Simulation summary

Zr₂FeCo (space group P4/mmm) | MACE-MPA-0 (machine-learned potential) (remark: without LO-TO splitting) | highest Γ-point phonon frequency: 211 cm⁻¹
BaSrIrMg (space group R3m), -1.2% (0001) biaxial strain | r2SCAN | V/N: 36.9 A^3/atom
Pd₂CrTe₄ (space group C2/m), udud magnetic order | r2SCAN | net magnetic moment μ: 0.00 Bohr magnetons per atom
Rh₆PdCu (space group C2/m), -0.75% (001) biaxial strain | r2SCAN | V/N: 13.5 A^3/atom
6H-Ba₄Ta₂O₉ (space group P6₃/m), P = 8 GPa | LDA | hole effective mass (harmonic mean over directions): 2.259 mₑ
HfZrTiN₂ (space group Cm) | r2SCAN+rVV10 | N(E) within ~0.2 eV of EF: 0.389 states/eV per atom
Ti₂AsPSe₈ (space group C2/m), -2.4% (001) biaxial strain | HSE06+D3(BJ) | calculated electronic band gap: 0.00 eV
LiBSe₂ (space group I-42d), -1% strain applied along the [001] axis | MS0 | effective mass of electrons: 0.41 mₑ
Nb₃Mn₅Co₃Al (space group P3m1) | PET-OMat-S (machine-learned potential) | lowest q = 0 optical phonon frequency ν_opt (minus sign if imaginary): 104.9 cm⁻¹
CaCrO₂ (space group P4/mmm) | LDA (remark: not the ground state; doubtful) | spin polarization ratio near the Fermi energy: 52.67 %
Mo₆Al₇ (space group R-3m), +2% strain applied along the [0001] axis | AM05 | N(E) within ~0.4 eV of EF: 0.591 states/eV per atom
ordered MnAl₀.₅In₀.₅ (space group P4/mmm) | HSE06 | net magnetic moment μ: 2.08 Bohr magnetons per atom
2H-niobium(IV) selenide, +1% strain applied along the [11-20] axis | r2SCAN+D3(BJ) | calculated electronic band gap: 0.00 eV [experimental value: unstrained NbSe2 (P63/mmc): band gap 0 eV (a metal, no gap)]
cobalt monoboride (CoB) (space group P6₃/mmc) | MACE-MPA-0 (machine-learned potential) | formation energy from the elements: -0.26 eV per atom
Ga₃Al₄P₆As (space group R3m), +1.2% (0001) biaxial strain | evGW0@PBEsol | calculated electronic band gap: 1.82 eV
TiTa₂Fe₃ (space group P4/mmm) | mBEEF (remark: doubtful: a reported test of magnetic order or of stability may not show what is said of it) | net magnetic moment μ: 0.36 Bohr magnetons per atom
Cs₂Sr₂PAs (space group P4mm), -1.5% (001) biaxial strain | HSE06 | V/N: 39.6 A^3/atom
Fe3Pd4 (space group C2/m) | HSE12s | calculated electronic band gap: 0.00 eV
TiCo₂NiAl₂ (space group Amm2) | PBEsol+DMFT | largest local d moment surviving at long times in the paramagnet: 0.237 μ_B | max. d-shell μ_inst: 1.591 μ_B | quasiparticle mass renormalisation: 1.388
C3H6N8 (space group P-1), +2% biaxial strain in the (001) plane, other dimensions held | r2SCAN+D3(BJ) | mean nearest-neighbor separation: 1.165 Å | shortest C–X distance (X in the first shell): 1.306 Å | longest C bond length in the first coordination shell: 1.389 Å
K₂HgSiTe₄ (space group P4/nbm), ordered P-42m structure with 100% unlike-atom pairs | r2SCAN+rVV10 (remark: doubtful: it includes the strain energy of another functional's geometry) | formation energy from the elements: -0.62 eV per atom
Ca2H3Br (space group P-3m1), -0.8% uniaxial strain along [0001] | HSE06 | calculated direct gap Eg,dir: 2.833 eV | ΔE vs. the undeformed cell: 0.289 meV per atom | σ_uniaxial (tensile > 0): -0.645 GPa
TiCo₄Ir (space group F-43m) | r2SCAN (remark: doubtful) | N(E) within ~0.2 eV of EF: 0.815 states/eV per atom | spin polarization ratio near the Fermi energy: -33.45 % | Hill shear modulus: 95.73 GPa | Young's modulus (Voigt–Reuss–Hill average): 251.7 GPa | C11: 344.3 GPa | C12: 167.2 GPa
Cs₂VCl₅Br (space group I4mm) | vdW-DF2 | net magnetic moment μ: 0.11 Bohr magnetons per atom
TlTeS (space group P2₁/c) | r2SCAN | V/N: 29.6 A^3/atom
SrO₆Br₂ (space group C2/c), cell parameters taken from BaO₆Br₂ | TPSS | hole effective mass (harmonic mean over directions): 4.153 mₑ
Ti5Mo4Fe (space group P4/mmm) | PET-OMat-S (machine-learned potential) | V/N: 15.3 A^3/atom
SrCu2S2 (space group P-3m1) | MS0 | calculated electronic band gap: 1.36 eV
COSe (space group R3m), on the lattice of COS | DD-RSH-CAM | calculated direct gap Eg,dir: 6.798 eV
KPN₂ (space group Fd-3m) | HSE06 | calculated direct gap Eg,dir: 3.918 eV
Cu₂ZnGaTe₄ (space group Ama2) | PBEsol | polycrystalline P-wave velocity: 3.714 km s⁻¹ | transverse sound velocity vt of the polycrystalline aggregate: 1.837 km s⁻¹ | Debye temperature derived from elastic moduli: 206.4 K
Rb₂CaSe₂O₈ (space group R-3m), -2.25% (0001) biaxial strain | HSE06 | out-of-plane strain normal to (0001): 1.459 %